DFT results

compound	space group	system	functional	volume [Å³/atom]	measured
rhombohedral Sn24Pb7BTe32	R3m, rhombohedral	-	HSEsol	32	-
Ba2ThS6	P42/nmc	-	r2SCAN	27	volume 26.68 Å³/atom (100 K, diffraction)
tetragonal zirconium molybdenum nitride (Zr2MoN2)	P4/nmm, tetragonal	-	r2SCAN	13	-
hexagonal Ti4SiC2	P63/mmc, hexagonal	-	r2SCAN	13	-
lanthanum dititanate pyrochlore	-	-	r2SCAN	13	La2Ti2O7 (P21): volume 12.65 Å³/atom (diffraction)
monoclinic In2TeSe4	C2/m, monoclinic	-	r²SCAN+rVV10	29	-
LaNi4Si	Cmmm	-	LDA	13	-
rhombohedral intermetallic Nb6Ni7	R-3m, rhombohedral	-	r2SCAN	14	-
monoclinic OsIn12Zn11Ag12Se36	Cm, monoclinic	-	r²SCAN+rVV10	26	-
orthorhombic yttrium indium oxide (Y6In3O)	Cmc21, orthorhombic	-	r2SCAN	27	-
tetragonal Bi2TmO4I	P4/mmm, tetragonal	-	r²SCAN+D4	18	volume 18.01 Å³/atom (diffraction)
rhombohedral strontium nickel arsenide (SrNi4As2)	R-3m, rhombohedral	-	r2SCAN	16	-
2H-molybdenum ditelluride	P63/mmc, hexagonal	-	r²SCAN+D4	26	volume 24.96 Å³/atom (diffraction)
Sr3Sc2O6	I4/mmm	-	r2SCAN	15	-
Zr8In4N5	P3m1	no spin	r2SCAN	17	-
Cd2GeS4	I-42m	-	HSE06+D3	24	-
Al32F	P-43m	no spin	r2SCAN	16	-
tetragonal Al3AgAs2Te2	P-4m2, tetragonal	-	r²SCAN+rVV10	26	-
monoclinic aluminum niobate	-	-	r2SCAN	12	-
CaMg8Hg7Zn16S32	P-42m	-	r²SCANh	22	-
orthorhombic palladium disulfide	-	-	optB86b-vdW	19	volume 18.99 Å³/atom (diffraction)
tetragonal chromium boride (Cr3B2)	P4/mbm, tetragonal	spin-restricted	r2SCAN	9	-
PrAgGe	P63mc	-	r2SCAN	23	-
orthorhombic barium lanthanum silver telluride (BaLaAgTe3)	Cmcm, orthorhombic	-	r2SCAN	35	-
monoclinic magnesium cadmium telluride (MgCd2Te3)	Cc, monoclinic	-	r2SCAN	35	-
tetragonal MnCu2SiTe4	I-42m, tetragonal	-	r2SCAN	27	-
Li5ReN4	Pmmn	-	r2SCAN	11	-
monoclinic Cd11Hg12BO24	C2/m, monoclinic	-	r2SCAN	15	-
triclinic NbCa35N12Te18	P1, triclinic	-	r²SCAN+rVV10	24	-
tetragonal intermetallic GaAlBi2	I-42d, tetragonal	-	r²SCAN+rVV10	32	-
triclinic Na6MgTi3Si2O24P4	P1, triclinic	-	r2SCAN	12	-
Ca3Al2O6	P1	-	r2SCAN	14	Ca3Al2O6 (Pm-3m): volume 13.43 Å³/atom (diffraction)